Computed values

Compound; Symmetry; Case; Functional; Remark; Cell volume per atom [Å³ per atom]; observed
Cr4Fe2AlGa; Pmmn, No. 59; superlattice, 2/2 stacking; PBEsol; -; 11.3; -
Nb4Cr2IrRh; P4/mmm, No. 123; superlattice, 1/1 stacking; PBEsol; -; 15.0; -
AgAuAl2; P-1; 2 + 2 superlattice; PBEsol; -; 16.7; -
AlGaSnBi2; P4/nmm, No. 129; superlattice, 1/1 stacking; PET-OMAD-S (machine-learned potential); -; 25.8; -
BaSr2TeSeS; P1, No. 1; superlattice, 2/2 stacking; r2SCAN; -; 34.0; -
In3Ga3P4As2; C222, No. 21; superlattice, 2/2 stacking; GFN1-xTB (tight binding); -; 24.4; -
TiO2; I41/amd, No. 141; -; PET-OMat-S (machine-learned potential); -; 24.8; TiO2 (P42/mnm): volume = 10.38 Å³/atom (diffraction)
Ni2MnFe; Pmma, No. 51; superlattice, 2/2 stacking; MEAM (force field); not the ground state; 11.6; -
Ti2Tc2NiPdAl2; P-4m2, No. 115; superlattice, 2/2 stacking; r2SCAN; -; 13.9; -
HfFeZn4; F-43m; -; r2SCAN; -; 13.9; -
ordered GaAs0.5P0.5; Pca21, No. 29; superlattice, 2/2 stacking; r2SCAN+rVV10; -; 21.2; -
TiNb; P-3m1, No. 164; superlattice, 4/4 stacking; r2SCAN; -; 17.9; -
CdSbP; R3m, No. 160; -; PBEsol; -; 22.7; -
TaMoRh2; P4/mmm, No. 123; superlattice, 4/4 stacking; r2SCAN; -; 15.1; -
cubic TiS2; Fd-3m, No. 227; -; PBEsol; -; 18.5; TiS2 (C2/m): volume = 39.12 Å³/atom (diffraction)
Fe2Co4AlGa; P4/mmm; 1 + 1 superlattice; MACE-MPA-0 (machine-learned potential); -; 11.8; -
Sr2LiCuP2; Pmm2, No. 25; superlattice, 1/1 stacking; r2SCAN; -; 21.6; -
AlAg; P-6m2, No. 187; superlattice, 3/3 stacking; PET-MAD-S 1.6 (machine-learned potential); -; 16.7; AlAg (R-3m): volume = 17.18 Å³/atom (diffraction)
YScTi4Co2; P-1; 2 + 2 superlattice; MACE-MPA-0 (machine-learned potential); -; 17.6; -
Zr6GeBi2; P-6; -; PET-MAD-S 1.6 (machine-learned potential); -; 23.0; -
Th2CuAgAsPO2; Pmm2, No. 25; superlattice, 1/1 stacking; r2SCAN; -; 17.1; -
LaCePt8; P4/mmm, No. 123; superlattice, 1/1 stacking; optPBE-vdW; -; 19.4; -
Sc2Rh4Ni2BC; P4/mmm, No. 123; superlattice, 1/1 stacking; r2SCAN; -; 12.9; -
Pb5SnSe6; P4/mmm, No. 123; -; r2SCAN; -; 29.1; -
Au2Ga; I4/mmm, No. 139; -; TM; -; 16.6; Au2Ga (Cmc21): volume = 16.81 Å³/atom (diffraction)
Mg2ZnCdSSe3; Cm, No. 8; superlattice, 1/1 stacking; r2SCAN; -; 25.0; -
HfZrNb4N2; P4mm, No. 99; superlattice, 1/1 stacking; PBEsol; -; 14.9; -
LaYIr2Zn; Pmmm, No. 47; superlattice, 1/1 stacking; PBEsol; -; 20.4; -
ordered Mo0.5W0.5; P4/nmm, No. 129; superlattice, 2/2 stacking; PBEsol; -; 15.5; -
SnSb; Pmma, No. 51; superlattice, 3/3 stacking; PET-OMAD-S (machine-learned potential); -; 27.5; SnSb (Fm-3m): volume = 28.79 Å³/atom (diffraction)
Fe2NiGa; F-43m; -; PBEsol; -; 11.4; Fe2NiGa (Fm-3m): volume = 12.07 Å³/atom (diffraction)
ZrSnS4; C2/m, No. 12; -; LDA; -; 21.4; -